Within optB86b-vdW, tungstenite (tungsten disulfide) [P63/mmc] (under uniaxial strain of +2% in the [1-100] direction) is found to have an energy relative to the unstrained cell of 4.884 meV/atom and a uniaxial stress, positive in tension of 4.376 GPa. Within r²SCAN, Sr2Cu2CdO2S2 [I4/mmm] is found to have an electron effective mass of 0.22 electron masses. Hf3MoC4 [Cmmm] was studied in HSE (remark: without LO-TO splitting), where its highest zone-center phonon equals 739 cm⁻¹. FrCs3I4 [Cmmm] was studied in r2SCAN+D3(BJ)-ATM, where its electron effective mass equals 0.35 electron masses. Within GGA-PBEsol, NbAuZn [Cmcm] is found to have a lowest optical phonon at the zone centre (negative if imaginary) of 26.84 cm⁻¹. Within PBEsol+D3(BJ), MgLaCuP2 [P3m1] is found to have a volume of 19 Å³ per atom. InGaY2N4 [R3m] (under uniaxial strain of +2.4% in the [11-20] direction) was studied in r²SCAN (remark: without LO-TO splitting), where its highest zone-center phonon equals 658 cm⁻¹. Within r2SCAN+SOC, TaNbWMo [P4mm] is found to have a density of states within about 0.2 eV of the Fermi level of 0.641 states/eV per atom and a mean Fermi velocity of 6.771 10⁵ m/s. palladium selenite [P21/m] (biaxially strained by -1.6% in the (001) plane) was studied in r2SCAN+rVV10 (remark: doubtful: the result may have an error that comes from the set-up or the analysis), where its strain normal to the (001) plane equals 2.482 %. Within GGA-PBEsol, K2Pd3Te4 [Fmmm] is found to have a volume of 29 Å³ per atom. Within Stillinger-Weber (force field), CdZn2SeTe2 [P2] (+2.4% [010] uniaxial strain, lateral dimensions fixed) (remark: doubtful: it relaxed to a cell whose proportions differ from the given one's by over 8%) is found to have a lowest optical phonon at the zone centre (negative if imaginary) of 14.01 cm⁻¹. In experiments on Ca3V2O8 (R3c), the optical gap is 3.55 eV (powder, UV-vis diffuse reflectance onset). Within HISS+SOC, Ca3V2O8 [C2/m] is found to have a calculated smallest direct gap of 6.002 eV.